Calculated properties

- In₄N₂PAs (space group Pmm2, No. 25), at 3 GPa: DFT (PBEsol) volume per atom 19.9 Å^3/atom
- Zr₂PdCu (space group P4/mmm, No. 123): MS-PBEl formation energy from the elements -0.41 eV atom⁻¹
- Tl₂SnF₆ (space group Fm-3m, No. 225): HSE06 hybrid DFT calculated direct band gap 5.650 eV
- Re₃Ge (space group I4/mmm, No. 139), lattice parameters set to Mn₃Ge values: r2SCAN meta-GGA average DOS within approximately ±0.2 eV of the Fermi level 0.959 states/eV per atom, average band velocity magnitude at EF 4.659 10⁵ m/s
- C7H3F2N (space group P21/m), at 1.5 GPa: r2SCAN+D3(BJ)-ATM volume per atom 10.3 Å^3/atom; vs expt.: C7H3F2N (P21/m) at ambient pressure: volume = 11.80 Å³/atom (172 K, diffraction)
- CsFeSb (space group P4/nmm, No. 129): r2SCAN+rVV10 magnetization M 0.00 μ_B/atom
- BaPbAu₂As₂ (space group P-3m1, No. 164), -0.8% (11-20) biaxial strain: r2SCAN meta-GGA ε⊥ (normal to the (11-20) plane) 0.648 %
- Cs₂InCl₅ (space group P4/mmm, No. 123), +1% strain along [100], no Poisson relaxation: r2SCAN meta-GGA E_strained − E_unstrained 0.225 meV/atom, longitudinal stress in uniaxial tension (+) or compression (−) 0.196 GPa
- Cs₄CdZnGe₂ (space group C2/m, No. 12): MACE-MPA-0 (machine-learned potential) (remark: without LO-TO splitting) highest Γ-point phonon frequency 211 cm^-1
- In₂Al₃As₄Sb (space group I-4m2, No. 119): PET-MAD-S 1.6 (machine-learned potential) K0 60 GPa
- CsRb₂ReO₄ (space group I-4, No. 82), under uniaxial strain of -3.6% in the [110] direction: r2SCANh calculated direct band gap 3.118 eV
- SrPtCuGa₂ (space group P4/nmm, No. 129), +1.5% (001) biaxial strain: r2SCAN meta-GGA ε⊥ (normal to the (001) plane) -2.186 %
- C8H4I2O2 (space group C2/c): rVV10 calculated direct band gap 3.072 eV
- Co7AgCuSn3 (space group Imm2): DFT (PBEsol) magnetization M 0.67 μ_B/atom
- TiRu₂Si (space group Fm-3m, No. 225), under uniaxial strain of +1% in the [110] direction: PET-OMat-S (machine-learned potential) volume per atom 13.5 Å^3/atom
- TiB (space group I4₁/amd, No. 141): r2SCAN+rVV10 volume per atom 10.5 Å^3/atom; vs expt.: TiB (Pnma): volume = 10.67 Å³/atom (diffraction)
- Sr₂Au₁₀AlGa (space group P-4m2, No. 115), under uniaxial strain of -3% in the [001] direction: r2SCAN meta-GGA average DOS within approximately ±0.4 eV of the Fermi level 0.311 states/eV per atom, longitudinal stress in uniaxial tension (+) or compression (−) -4.603 GPa
- Nb₂BiS₆ (space group C2/m, No. 12): MACE-MPA-0 (machine-learned potential) (remark: doubtful: it relaxed to a cell whose proportions differ from the given one's by over 8%; without LO-TO splitting) highest Γ-point phonon frequency 328 cm^-1
- In₂BrI, atomically thin sheet: HSEsol calculated direct band gap 2.543 eV
- TiNbV2N4 (space group P4/mmm), +2% biaxial strain in the (110) plane: GFN1-xTB (tight binding) volume per atom 8.2 Å^3/atom
- Mn3Pt5 (space group P2/m), +1% biaxial strain in the (001) plane: DFT (PBEsol) longest center-to-vertex distance in the Mn coordination polyhedron 2.785 angstrom, ε⊥ (normal to the (001) plane) -0.702 %
- LuAu₂ (space group Cmmm, No. 65), lattice parameters set to UAu₂ values: r2SCAN meta-GGA calculated E_gap 0.00 eV
- Ca₂Sb₂O₇ (space group P2₁, No. 4): r2SCAN meta-GGA (remark: doubtful) hole effective mass (harmonic mean over directions) 2.571 mₑ
- CaZnSe₂ (space group I-42d, No. 122): MACE-MPA-0 (machine-learned potential) (remark: doubtful: it relaxed to a cell whose proportions differ from the given one's by over 8%; without LO-TO splitting) highest Γ-point phonon frequency 214 cm^-1
- K₂ScH₅ (space group P4/mmm, No. 123): DFT-LDA calculated E_gap 1.77 eV
- CsRbSn₂O₃ (space group R-3m, No. 166): DFT-LDA hole effective mass (harmonic mean over directions) 0.231 mₑ, VRH shear modulus G 24.14 GPa, Hill-averaged Young's modulus 58.58 GPa, C11 87.09 GPa, C12 27.50 GPa
- powellite (CaMoO₄), shear strain of +4.5% between the [110] and [001] directions: r2SCAN meta-GGA E_strained − E_unstrained 3.096 meV/atom, shear stress τ 1.668 GPa
- Co₃Pt₅ (space group P4/mmm, No. 123): DFT-LDA volume per atom 13.2 Å^3/atom
- VPd5 (space group Cmmm): PBEsol+DMFT largest long-lived d-shell local moment in the paramagnetic state 1.131 μB, largest instantaneous d-electron local moment 2.183 μB, quasi-particle mass in units of the bare band mass 1.703
- In₃BiTe₂ (space group I4/mmm, No. 139): vdW-DF3-opt1 volume per atom 29.9 Å^3/atom
- Ca₅Au₂ (space group C2/c, No. 15), under uniaxial strain of -1.2% in the [010] direction: r2SCAN meta-GGA a 16.88 angstrom, b-axis length 6.831 angstrom, c lattice constant 7.765 angstrom, calculated density 4.448 g cm⁻³, mean distance to the closest neighbouring atom 3.013 angstrom, smallest first-neighbour distance of gold 2.981 angstrom; vs expt.: Ca5Au2 (C2/c): a = 16.857, b = 6.809, c = 7.746 Å (diffraction, on the paper's own axes)
- Pt: DFT (PBEsol) average DOS within approximately ±0.2 eV of the Fermi level 1.798 states/eV per atom, average band velocity magnitude at EF 4.258 10⁵ m/s, VRH shear modulus G 65.34 GPa, Hill-averaged Young's modulus 182.1 GPa, C11 350.9 GPa, C12 251.4 GPa; vs expt.: shear modulus = 61 GPa (fcc, commercial purity), Young's modulus = 171 GPa (face-centered cubic), C11 = 346.7 GPa (fcc, 298 K), C12 = 250.7 GPa (single crystal, 300 K)